Li2Mn3SbO8 (C2/m) was studied in rSCAN, where its net magnetic moment equals 0.29 μB per atom.
Within DFT (PBEsol), Ta3V3B8 (Cm) is found to have a formation energy of -0.83 eV per atom.
Within SevenNet-0+D3(BJ) (machine-learned potential), HgAl2S4 (Fd-3m) is found to have a lowest optical phonon at the zone centre (negative if imaginary) of 71.46 cm⁻¹.
Within DFT (PBEsol), Co5Pd2 (C2/m) (+3% biaxial strain in the (100) plane, other dimensions held) is found to have a calculated band gap of 0.00 eV.
BP (P-6m2) was studied in rev-vdW-DF2, where its calculated band gap equals 0.65 eV. When BP (F-43m) is measured, the band gap is 2.0 eV (300 K).
Within DFT (PBEsol), KLuHf2O6 (Amm2) (at 15 GPa) is found to have a volume of 12.5 Å³ per atom.
Within PET-MAD-S 1.6 (machine-learned potential), Cu3PSb (P-6m2) is found to have a formation energy of 0.17 eV per atom.
Within DFT (PBEsol), Mn2SSe (R-3m) (+4.5% biaxial strain in the (0001) plane, other dimensions held) is found to have a mean distance to the nearest neighbour of 2.622 Å, a shortest distance from Mn to its first shell of neighbours of 2.588 Å and a longest distance from Mn to its first shell of neighbours of 2.724 Å.
Within rev-vdW-DF2, W2Mo2S3Te5 (Pm) is found to have a lattice constant a of 5.861 Å, a lattice constant b of 3.388 Å, a lattice constant c of 13.58 Å, a density of 7.967 g/cm³, a mean distance to the nearest neighbour of 2.602 Å and a β of the conventional cell of 90.05 °.
Within DFT (PBEsol), Zr2CP (P4/mmm) is found to have an elastic Debye temperature of 587.7 K.
SnSiSb2 (P4/mmm) was studied in DFT (PBEsol), where its density equals 6.956 g/cm³, its mean distance to the nearest neighbour equals 3.041 Å, its lattice constant a equals 3.467 Å, its lattice constant c equals 7.750 Å and its mean distance from the Sn site to its 8 nearest neighbours equals 3.319 Å.
Within HSE06@PBE, CsAg3O2 (P-3m1) is found to have a calculated band gap of 2.55 eV.
HfTaSi2O8 (C2/m) (-1.5% biaxial strain in the (100) plane) was studied in r²SCAN+D3(BJ), where its lattice constant a equals 14.78 Å, its lattice constant b equals 2.861 Å, its lattice constant c equals 6.822 Å, its density equals 6.258 g/cm³, its mean distance to the nearest neighbour equals 1.759 Å and its shortest distance from Ta to its first shell of neighbours equals 1.953 Å.
Within PBE+U, LuCoGe2O7 (Cmme) is found to have a formation energy of -2.36 eV per atom.
Within PET-OMAD-S (machine-learned potential), Mo6SbTe8 (R-3) (remark: without LO-TO splitting) is found to have a highest zone-center phonon frequency of 270 cm⁻¹.
Within B3LYP, SnGe3S4 (Pm) (remark: doubtful) is found to have a calculated smallest direct gap of 1.162 eV. Measurements on Ge0.75Sn0.25S (Pnma) find a smallest direct gap of 1.43 eV (nanostructure, diffuse reflectance).